ScNi4Sn (F-43m): theory against experiment

Volume. Experiment gives 13.67 Å³/atom (diffraction). Calculations give 13.32 Å³/atom with r2SCAN meta-GGA, 13.15 Å³/atom with DFT (PBEsol) and 13.77 Å³/atom with DFT (PBE).